{"compound": "InCu7O4", "space_group": "#12", "method": "r2SCANh", "calculated E_gap [eV]": 1.0}
{"compound": "ZrSi3C2Ge2", "space_group": "P3m1", "method": "TPSS", "remark": "doubtful: it includes the strain energy of another functional's geometry", "ΔH_f [eV/atom]": 0.0}
{"compound": "Mg2AuCu3", "space_group": "#166", "method": "SevenNet-l3i5 (machine-learned potential)", "cell volume per atom [Å^3/atom]": 16}
{"compound": "Se", "space_group": "P21/c", "system": "-1.5% biaxial strain in the (001) plane", "observed": "Se (P21/c): a = 9.041, b = 8.969, c = 14.517 Å (single crystal, 150 K, single-crystal X-ray diffraction, on the paper's own axes); unstrained Se (β, P21/c): density 4.8 g/cm³", "method": "r2SCAN+D3(BJ)", "lattice parameter a [angstrom]": 9.147, "lattice parameter b [angstrom]": 8.002, "c [angstrom]": 13.09, "calculated density [g/cc]": 4.381, "average nearest-neighbor distance [angstrom]": 2.337, "min. Se–1NN distance [angstrom]": 2.334}
{"compound": "Al4SbPAs2", "space_group": "#6", "system": "ε_[001] = +1.5%, uniaxial", "method": "r2SCAN", "cell volume per atom [Å^3/atom]": 24}
{"compound": "sillimanite (Al2SiO5)", "observed": "a = 7.675, b = 5.775, c = 7.486 Å (diffraction, on the paper's own axes), density 3.23 g/cm³ (sillimanite, specific gravity)", "method": "PBEsol", "lattice parameter a [angstrom]": 7.694, "lattice parameter b [angstrom]": 5.790, "c [angstrom]": 7.518, "calculated density [g/cc]": 3.214, "average nearest-neighbor distance [angstrom]": 1.685, "min. Si–1NN distance [angstrom]": 1.588}
{"compound": "BiSbSeTe2", "space_group": "#44", "method": "PET-OMat-S (machine-learned potential)", "cell volume per atom [Å^3/atom]": 32}
{"compound": "PbFe2O4", "space_group": "#9", "system": "shear strain of +0.75% between the [010] and [001] directions", "method": "PBE", "total magnetic moment per atom [μB/atom]": 0.0}